Calculated properties

formula, symmetry, case, theory, remark, result, expt.
Ge4PtZr, P2/m, -, OFR2, doubtful: it includes the strain energy of another functional's geometry, E_f -0.08 eV atom⁻¹, -
α-V2O5, Pmmn, +3% shear strain between [001] and [010], DD-RSH-CAM, -, "calculated direct gap Eg,dir 4.605 eV", "unstrained V2O5 (Pmmn): smallest direct gap = 2.3 eV (powder, diffuse reflectance)"
NS2, P42nm, -, r2SCAN+D3(BJ), -, lattice parameter a 11.14 Å; cell length c 3.748 Å; crystal density 2.233 g/cm³; mean nearest-neighbour distance 1.675 Å, "a = 11.25, c = 3.836 Å (single crystal, single-crystal X-ray diffraction); NS2 (phase not stated): density = 2.21 g/cm³"
SZn, P63mc, -, DFT (PBEsol), -, calculated band gap Eg 2.10 eV, "SZn (sphalerite, F-43m): band gap = 3.7 eV (0 K)"
CdCu2Ga2S6Zn, P1, "ε_biax = +2.4% in the (001) plane, all other strains zero", DD-RSH-CAM, -, "calculated direct gap Eg,dir 2.075 eV", -
Re2S4Se2Ta, P3m1, -, DFT-LDA, doubtful: it includes the strain energy of another functional's geometry, E_f -0.55 eV atom⁻¹, -
Al4CaIrSi2, P4/mmm, -, SOGGA, -, density of states within about 0.2 eV of the Fermi energy 0.201 states/eV per atom, -
SrSnO3, Imma, +1.2% uniaxial strain along [010], PBEsol+D3(BJ), -, volume 13.4 Å3/atom, unstrained SrSnO3 (Pnma): volume = 13.07 Å³/atom (diffraction)
Al4CoFeO8, F-43m, -, DFT (PBEsol), not the ground state, density of states within about 0.4 eV of the Fermi energy 0.382 states/eV per atom; spin polarization around the Fermi energy -100 %; isotropic shear modulus μ (Hill approximation) 85.17 GPa; modulus of elasticity (Hill average) 224.3 GPa; stiffness matrix element C11 270.9 GPa; stiffness matrix element C12 170.3 GPa, -
ClLuSe, Pmmn, -, rev-vdW-DF2, -, E_f -2.07 eV atom⁻¹, -
CdCu2PbS3Te, Cm, -, HSE06 hybrid DFT, -, volume 24.2 Å3/atom, -
Al8C2OS7, Cm, "ε_biax = +1.5% in the (010) plane, all other strains zero", HSE06 hybrid DFT, -, mean nearest-neighbour distance 2.068 Å; minimum first-shell coordination distance d_min of S 2.239 Å; maximum first-shell bond length around sulfur 2.410 Å, -
CoNiSe8V4, P-1, P = 15 GPa, DFT (PBEsol), -, density of states within about 0.4 eV of the Fermi energy 0.625 states/eV per atom, -
In4GaB2P7, Imm2, -, r2SCAN meta-GGA, -, lattice parameter a 3.814 Å; unit cell dimension b 27.26 Å; cell length c 5.455 Å; crystal density 4.494 g/cm³; mean nearest-neighbour distance 2.259 Å; minimum first-shell coordination distance d_min of B 1.977 Å, -
K2O, -, ultrathin sheet, r2SCAN+rVV10, -, E_vac − E_CBM 1.05 eV, -
C34H44, P-1, at 1 GPa, HSE06+D3, -, volume 7.7 Å3/atom, "C34H44 (P-1) at ambient pressure: volume = 8.63 Å³/atom (223 K, diffraction)"
pyrochlore Lu2O7Pt2, -, (111)-plane biaxial strain: -1.2%, r2SCAN meta-GGA, -, "harmonic average of the effective mass of holes over crystal directions 1.409 m₀; median energy of optical transitions 5.899 eV; energy relative to the unstrained structure 4.797 meV atom⁻¹; average in-plane normal stress (+ tensile, − compressive) -4.962 GPa", -
Ba2ZrO2Se2, I4/mmm, -, SevenNet-0 (machine-learned potential), -, isotropic shear modulus μ (Hill approximation) 21.25 GPa; modulus of elasticity (Hill average) 56.76 GPa; stiffness matrix element C11 139.0 GPa; stiffness matrix element C12 83.32 GPa; stiffness matrix element C13 22.20 GPa; stiffness matrix element C33 60.48 GPa, -
Cu3Ti, Pmmn, -, DFT (PBEsol), -, reflectivity R(λ = 589 nm) 52.37 %; n at 589 nm 3.098; extinction coefficient at 589 nm 3.037; n at 193 nm 1.533; extinction coefficient at 193 nm 1.877, -
HfNiSi4Ta2, Pmm2, P = 3 GPa, DFT (PBEsol), -, density of states within about 0.2 eV of the Fermi energy 0.345 states/eV per atom, -
CuPS3, C2/m, "C2/m-ordered, unlike-pair fraction 43%", r2SCAN meta-GGA, doubtful: it includes the strain energy of another functional's geometry, "E_rel (reference: C2/m ordering, 57% unlike pairs) 223 meV atom⁻¹", -
HfS6VZr, P3m1, +4.5% [11-20]/[1-100] shear strain, rev-vdW-DF2, -, mean nearest-neighbour distance 2.452 Å; maximum first-shell bond length around sulfur 2.621 Å, -
rock-salt HgSe, Fm-3m, -, OFR2, -, density of states within about 0.2 eV of the Fermi energy 0.525 states/eV per atom; avg. Fermi velocity vF 6.206 10⁵ m/s, -
LaLuSc2Se6, P3m1, -4.5% uniaxial strain along [1-100], r2SCAN meta-GGA, -, harmonic average of the effective mass of holes over crystal directions 0.369 m₀, -